Computed values

formula	space group	functional	incompressibility [GPa]	observed
tetragonal bismuth trioxide (Bi2O3)	P-421c	r2SCAN+rVV10	42	bulk modulus = 38 GPa (powder, synchrotron X-ray diffraction in a diamond anvil cell)